Computed values

| Compound | Space group | System | Theory | Remark | Result | measured |
|---|---|---|---|---|---|---|
| MoV4Ti | F-43m | - | PET-OMAD-S (machine-learned potential) | - | lowest zone-center optical phonon frequency (negative if imaginary) 146.2 cm-1 | - |
| MoSTe | R3m | - | DFT-LDA | - | mean atomic volume 20.0 Å^3/atom | - |
| Cr2Ta3HfC6 | C2 | AFM stacking of FM (001) layers | DFT (PBEsol) | - | theoretical bandgap 0.00 eV | - |
| Fe14CoNi | Cmmm | - | DFT (PBEsol) | - | longest Co–neighbour distance in the first coordination sphere 2.425 Å | - |
| ordered Si2.5Ge0.5C2 | Imm2 | uniaxially strained by -3% along [010], zero transverse strain | PET-OMat-S (machine-learned potential) | - | strain energy Es 12.51 meV atom⁻¹; tension-positive uniaxial stress -11.58 GPa | - |
| HfSSe | P3m1 | (0001) plane strained biaxially by -1.5% | DFT-LDA | - | mean atomic volume 21.5 Å^3/atom | - |
| Ga4Al2N5P | P3m1 | +1.2% biaxial strain in the (0001) plane | DFT (PBE) | - | DOS within ~0.4 eV of EF 0.043 states/eV per atom; strain energy Es 3.544 meV atom⁻¹; direction-averaged in-plane stress σip (positive for tension) 3.693 GPa | - |
| BiY2P3 | P-6m2 | using the Y2TlP3 cell parameters | r2SCAN meta-GGA | doubtful | DOS within ~0.2 eV of EF 0.051 states/eV per atom | - |
| Cu3PAs | Pmm2 | - | PET-OMat-S (machine-learned potential) | without LO-TO splitting | highest phonon wavenumber at q = 0 (without LO–TO splitting) 343 cm-1 | - |
| ReMo3S5Se3 | Cm | +2.4% (100) biaxial strain, out-of-plane dimension fixed | PBE+D3(BJ) | - | strain energy Es 13.14 meV atom⁻¹; direction-averaged in-plane stress σip (positive for tension) 4.663 GPa | - |
| SnGe4Si | C2 | [100]–[010] shear strain: +3.6% | DFT (PBEsol) | - | average nearest-neighbor distance 2.469 Å; minimum distance from Sn to its nearest neighbors 2.608 Å; longest Sn–neighbour distance in the first coordination sphere 2.722 Å | - |
| CuCdS2 | R3m | using the CdMnS2 cell parameters | PW91 | - | DOS within ~0.2 eV of EF 0.727 states/eV per atom; avg. Fermi velocity vF 3.055 10⁵ m/s | - |
| lithium fluoride (LiF) | - | uniaxial [001] strain of +1% | MACE-MPA-0 (machine-learned potential) | - | strain energy Es 0.239 meV atom⁻¹; tension-positive uniaxial stress 0.875 GPa | - |
| Co3Pt2 | C2/m | - | LDA (VWN) | - | DOS within ~0.2 eV of EF 1.038 states/eV per atom; spin polarisation near the Fermi level -54.54 %; largest atomic spin magnetic moment 1.741 μ_B | - |
| ordered WS1.5Se0.5 | - | atomically thin sheet, uniaxial Δa/a0 = +4%, with a the shortest lattice vector | r2SCAN meta-GGA | doubtful | electron affinity (EA) 3.95 eV | - |
| ordered Sc0.5Al0.5N | P3m1 | uniaxial [11-20] strain of +3.6% | HSE06 hybrid DFT | - | theoretical bandgap 4.29 eV | - |
| NiGeC | F-43m | on the lattice of NiSiC | DFT (PBEsol) | - | DOS within ~0.2 eV of EF 0.324 states/eV per atom; avg. Fermi velocity vF 5.428 10⁵ m/s; largest atomic spin magnetic moment 0.000 μ_B | - |
| PtRbCsCl6 | F-43m | at p = 3 GPa | GLLB-SC | - | theoretical bandgap 3.04 eV | - |
| Cd2MnSeTe2 | Imm2 | -1% biaxial strain in the (001) plane | DFT (PBEsol) | - | longest Mn–neighbour distance in the first coordination sphere 2.694 Å; strain along the (001) plane normal 1.482 % | - |
| AlInO3 | Cm | - | WC | doubtful: it includes the strain energy of another functional's geometry | E_form -2.20 eV atom⁻¹ | - |
| ScCu2InO4 | P-3m1 | -1% biaxial strain in the (0001) plane | HSE06 hybrid DFT | - | theoretical minimum direct energy gap 3.155 eV | - |
| ceria (CeO2) | Fm-3m | +4.5% shear strain between [110] and [001] | r2SCAN meta-GGA | - | theoretical minimum direct energy gap 2.256 eV | unstrained CeO2 (fluorite, Fm-3m): smallest direct gap = 3.37 eV (powder, diffuse reflectance) |
| Nb7HfN8 | P2/m | - | DFT (PBEsol) | - | mean atomic volume 10.6 Å^3/atom | - |
| SrBrI | - | atomically thin sheet | r2SCAN meta-GGA | - | hole conductivity effective mass (directional harmonic mean) 0.926 mₑ | - |
| In2Ag3Zr3 | Pmm2 | - | DFT (PBEsol) | - | E_form -0.08 eV atom⁻¹ | - |
| SnCuNi2 | Pm-3m | - | DFT (PBEsol) | doubtful: it includes the strain energy of another functional's geometry | energy difference ΔE with respect to the Fm-3m ordered configuration 113.1 meV atom⁻¹ | - |
| Al2In4P3Sb3 | Cm | - | r2SCAN meta-GGA | - | theoretical minimum direct energy gap 0.319 eV | - |
| YGe2NbO8 | I-4 | uniaxial [100] strain of -2% | DFT (PBEsol) | - | hole conductivity effective mass (directional harmonic mean) 1.341 mₑ; strain energy Es 3.491 meV atom⁻¹; tension-positive uniaxial stress -4.993 GPa | - |
| Nb2TiS4Se2 | P-3m1 | - | optB88-vdW | doubtful: it includes the strain energy of another functional's geometry | E_form -1.19 eV atom⁻¹ | - |
| MoWP3N | Cm | - | DFT (PBEsol) | - | E_form -0.39 eV atom⁻¹ | - |
| GaB5N4P2 | Amm2 | at 0.5 GPa | PBE+D3(BJ) | - | mean atomic volume 11.8 Å^3/atom | - |
| NbNiS4 | P-6m2 | - | PBE+D3(BJ) | - | DOS within ~0.2 eV of EF 0.543 states/eV per atom | - |